tetragonal YOF (P4/nmm) was studied in r²SCAN, where its heat of formation equals -4.25 eV per atom. In experiments on YOF (R-3m), the formation enthalpy is -1235 kJ/mol, or -4.266 eV/atom (powder, 298 K, oxide melt drop solution calorimetry).
B4 Ga1 N3 P2 (R3m) was studied in PBEsol, where its mean atomic volume equals 9.3 A^3/atom.
Mg1 O2 Zn1 (P3m1) (P3m1 order with 50% unlike pairs) was studied in MACE-MPA-0 (machine-learned potential), where its mean atomic volume equals 12.3 A^3/atom.
Within PBEsol, Ag2 As2 S3 Te3 (Cm) (on the lattice of Ag2Sb2S3Te3) is found to have a near-Fermi-level density of states (DOS, window half-width ≈ 0.2 eV) of 0.333 states/eV per atom.
Al1 Ga2 In1 O6 (R3) was studied in GW (G₀W₀@PBEsol), where its theoretical energy gap equals 4.44 eV.
Within PBE, Ca2 Cu1 O6 Os1 (Fm-3m) (on the lattice of LiOsCa2O6) (remark: doubtful) is found to have a near-Fermi-level density of states (DOS, window half-width ≈ 0.2 eV) of 0.620 states/eV per atom, a spin polarization near E_F of 55.53 % and a largest local magnetic moment (spin contribution) of 1.184 Bohr magnetons.
Within PBE0, Al3 As2 P1 (P3m1) (+0.5% biaxial strain in the (0001) plane) is found to have a theoretical minimum direct band gap of 3.606 eV.
Fe1 Ni1 (R-3m) was studied in EAM (force field), where its energy relative to the CsCl-type phase equals -4.94 meV/atom.
Within PBE, Cl1 Cu3 S3 Te1 (R3m) (-2.4% biaxial strain in the (10-10) plane, other dimensions held) (remark: doubtful) is found to have a static dielectric constant ε_0 of 13.4.
Bi1 O4 V1 (Cmmm) was studied in mBJ, where its hole eff. mass (directional harmonic avg.) equals 0.242 m_0.
Se3 Te1 (P4/mmm) (+1.6% uniaxial strain along [001]) was studied in r²SCAN (remark: without LO-TO splitting), where its ω_max(Γ) equals 162 1/cm.
Within PBEsol, C2 N3 Nb3 Zr2 (R3m) (at 12 GPa) is found to have a near-Fermi-level density of states (DOS, window half-width ≈ 0.2 eV) of 0.318 states/eV per atom.
Within r2SCAN+rVV10, As1 Ga1 Se2 Te1 (R3m) is found to have a near-Fermi-level density of states (DOS, window half-width ≈ 0.2 eV) of 0.107 states/eV per atom.
Within GW (G₀W₀@PBE), As2 Ga3 P1 (I-4m2) is found to have a theoretical minimum direct band gap of 1.747 eV.
Al3 Ga2 In1 N6 (P3m1) was studied in HSE06@PBE, where its theoretical energy gap equals 2.36 eV.
Al1 As1 In1 P1 (R3m) (-1% biaxial strain in the (0001) plane) was studied in PBEsol (remark: doubtful), where its electron band mass equals 0.08 m_0.
gamma-TiAl (-1% uniaxial strain along [100]) was studied in MACE-MPA-0 (machine-learned potential), where its mean atomic volume equals 16.1 A^3/atom.
Within r²SCAN, Pt is found to have a C44 of 63.17 GPa, a polycrystalline Poisson's ratio ν (Hill average) of 0.406, a speed of sound (longitudinal, polycrystalline) of 4.040 km/s, a S-wave velocity of the polycrystalline material of 1.611 km/s and a Θ_D (elastic) of 218.9 K. In the lab, it shows a C44 of 76.5 GPa (fcc), a Poisson's ratio of 0.39 (298 K), a longitudinal speed of sound of 3.96 km/s (polycrystal, 293 K), a transverse speed of sound of 1690 m/s, or 1.69 km/s (fcc) and a Debye temperature of 225 K (fcc, 298 K).
AlIn3N4 (Cm) was studied in PW91, where its theoretical minimum direct band gap equals 0.429 eV.
As1 Nb2 P1 (Pc) (+3% biaxial strain in the (001) plane, other dimensions held) was studied in PBEsol, where its average nearest-neighbour interatomic distance equals 2.576 Å, its d_min(As–first shell) equals 2.607 Å and its maximum first-shell bond length around arsenic equals 2.702 Å.
Within PBE, Pb1 S1 Se1 Zn1 (P3m1) is found to have a hole eff. mass (directional harmonic avg.) of 0.487 m_0.
hcp Ni (P63/mmc) was studied in WC+SOC, where its near-Fermi-level density of states (DOS, window half-width ≈ 0.2 eV) equals 1.962 states/eV per atom and its largest local magnetic moment (spin contribution) equals 0.666 Bohr magnetons. When Ni (fcc, Fm-3m) is measured, the ordered moment is 0.6 μB (for Ni, 0 K, neutron diffraction).
Ge1 O8 Sn1 Ti2 (Pmmm) (+1.6% uniaxial strain along [001], other dimensions held) was studied in PBEsol, where its average nearest-neighbour interatomic distance equals 1.950 Å, its d_min(Ge–first shell) equals 1.921 Å and its maximum first-shell bond length around germanium equals 1.978 Å.
alpha-PbF2 (+2.4% biaxial strain in the (001) plane) was studied in PBEsol, where its theoretical energy gap equals 4.23 eV. As measured, unstrained PbF2 (cubic, Fm-3m) has a band gap of 5.0 eV.
Mg3Zn2O5 (R-3m) (at 8 GPa) was studied in r2SCAN+rVV10, where its electron band mass equals 0.38 m_0.
Se4 Ta1 W1 (P-6m2) was studied in optB88-vdW, where its mean atomic volume equals 22.2 A^3/atom.
cubic Ba2BiSbO6 (+2.4% biaxial strain in the (001) plane, other dimensions held) was studied in HSE06@PBE, where its theoretical energy gap equals 2.55 eV.
Within PBEsol, Bi1 Li3 O4 (Pmn21) is found to have a heat of formation of -1.53 eV per atom.
Within HSE06@PBE, Ga1 In1 N2 (P3m1) (+1.2% uniaxial strain along [0001]) is found to have a theoretical minimum direct band gap of 1.261 eV. Measurements on In0.5Ga0.5N (alloy, wurtzite, P63mc) find a band gap of 1.75 eV (film, 295 K, optical absorption).
LiMnAsO4 (Pnma) was studied in r²SCAN (remark: not the ground state), where its magnetization M equals 0.71 μ_B/atom.
Be1 Mg1 O2 (P3m1) (+1.5% uniaxial strain along [1-100]) was studied in PBEsol, where its total energy per atom referenced to zero strain equals 0.765 meV/atom and its longitudinal stress in uniaxial tension (+) or compression (−) equals 1.769 GPa.
Within PBE, Ni1 Ru3 (Immm) is found to have a near-Fermi-level density of states (DOS, window half-width ≈ 0.2 eV) of 1.110 states/eV per atom and a mean Fermi velocity ⟨v_F⟩ of 3.466 10⁵ m/s.